Calculated properties

- SrIn2 in P4/nmm, no. 129: r²SCAN near-Fermi-level density of states (DOS, window half-width ≈ 0.2 eV) 0.230 states/eV per atom, in-plane ρ0 × λ (⊥ c) 27.84 10⁻¹⁶ Ω m²
- Zn3S2Te in I-4m2, no. 119, -0.5% uniaxial strain along [001]: r²SCAN-L volume per atom 22.3 Å³ per atom
- Al4NAs3 in Amm2, no. 38, +2% biaxial strain in the (010) plane: r²SCAN volume per atom 19.7 Å³ per atom
- Ti4RuPtSi4 in C2/m, no. 12: PET-MAD-S 1.6 (machine-learned potential) enthalpy of formation -0.85 eV/atom
- La3O4Br in P4/mmm, no. 123: TASK average electron effective mass 2.16 m_0
- AgBiOSe in P4/nmm, no. 129, -3% biaxial strain in the (110) plane: r²SCAN volume per atom 18.4 Å³ per atom
- SrZr2Pt2 in I4/mmm, no. 139: PET-OMat-S (machine-learned potential) lowest zone-centre optic mode frequency (negative when imaginary) 94.07 1/cm
- ZnSnBi2 in I-42d, no. 122: GGA-PBEsol (remark: without LO-TO splitting) highest phonon wavenumber at q = 0 (without LO–TO splitting) 171 1/cm
- In3Al2As5 in R3m, no. 160, at 1 GPa: r²SCANh theoretical band-gap energy 1.26 eV
- Pb4Cd2S3Se3 in C2/m, +1.5% uniaxial strain along [010]: HSE (remark: without LO-TO splitting) highest phonon wavenumber at q = 0 (without LO–TO splitting) 206 1/cm
- SnSe2O6 in P2_1/c, no. 14, -1.2% biaxial strain in the (100) plane: GGA-PBEsol volume per atom 14.8 Å³ per atom
- Sr2ZrTiO6 in C2/m, no. 12: SevenNet-0 (machine-learned potential) lowest zone-centre optic mode frequency (negative when imaginary) 52.54 1/cm
- SrZnOTe in P6_3mc, no. 186: r²SCAN unit cell dimension a 4.189 Å, lattice parameter c 12.40 Å, crystallographic density Dx 5.228 g cm⁻³, nearest-neighbor distance averaged over all atoms 2.235 Å
- Ba2MnZn2As2O2 in I4/mmm, +1% biaxial strain in the (001) plane, other dimensions held: r²SCAN lowest zone-centre optic mode frequency (negative when imaginary) 57.99 1/cm
- SrInClBr2 in P2_1/m, no. 11, -2.4% biaxial strain in the (001) plane: r²SCAN-L theoretical band-gap energy 3.01 eV
- CaTiGa in P4/nmm, no. 129: WC enthalpy of formation -0.26 eV/atom
- Zn6Se2Te3S in C2, no. 5: r²SCAN theoretical band-gap energy 0.00 eV
- SnGeMnTe4 in Cm, no. 8: GGA-PBEsol enthalpy of formation -0.10 eV/atom
- Ir3PtSi4 in P4/mmm, no. 123: PET-OMAD-S (machine-learned potential) (remark: without LO-TO splitting) highest phonon wavenumber at q = 0 (without LO–TO splitting) 429 1/cm
- Nb2WCN2 in Amm2, no. 38, +4.5% shear strain between [010] and [001]: SOGGA near-Fermi-level density of states (DOS, window half-width ≈ 0.2 eV) 0.172 states/eV per atom, strain energy 13.51 meV/atom, shear stress component 9.338 GPa
- CsCl-type caesium iodide in Pm-3m, no. 221, at 0.5 GPa: LDA volume per atom 41.7 Å³ per atom; vs measured: CsI (Pm-3m) at ambient pressure: volume = 47.62 Å³/atom (diffraction)
- B2Al4Sb5As in P3m1: PET-OMAD-S (machine-learned potential) lowest zone-centre optic mode frequency (negative when imaginary) 34.03 1/cm
- CdZn2SeTe2 in Imm2: GGA-PBEsol theoretical band-gap energy 0.88 eV
- CuAl2-type Zr2Ni: vdW-DF-cx (remark: without LO-TO splitting) highest phonon wavenumber at q = 0 (without LO–TO splitting) 213 1/cm
- rhombohedral BaTiO3 in R3m, +0.8% biaxial strain in the (0001) plane: r²SCAN theoretical band-gap energy 2.92 eV; vs measured: BaTiO3 (P4mm): band gap = 3.2 eV (undoped)
- Ag2SiS2Te in Imm2, no. 44: GGA-PBEsol (remark: without LO-TO splitting) highest phonon wavenumber at q = 0 (without LO–TO splitting) 536 1/cm
- Cu2GaAlSeS3 in P1: LDA (remark: doubtful: it includes the strain energy of another functional's geometry) enthalpy of formation -0.73 eV/atom
- BaCu2Al3 in P6/mmm, no. 191: r²SCAN ρλ along the c-axis 14.35 10⁻¹⁶ Ω m²
- As2Se3 in R-3m: r²SCAN+D3(BJ) volume per atom 22.9 Å³ per atom; vs measured: As2Se3 (P21/c): volume = 25.62 Å³/atom (diffraction)
- antifluorite lithia, +3% uniaxial strain along [001]: r²SCAN low-frequency dielectric constant 7.3; vs measured: Li2O (Fm-3m): static permittivity = 8.06 (by infrared reflectivity, on a single crystal)
- Ag5Cu3 in P4/mmm, no. 123, -0.75% uniaxial strain along [110]: EAM (force field) lowest zone-centre optic mode frequency (negative when imaginary) 50.08 1/cm
- thallium tetrafluoroaluminate in P4/mmm, no. 123: LDA (remark: without LO-TO splitting) highest phonon wavenumber at q = 0 (without LO–TO splitting) 678 1/cm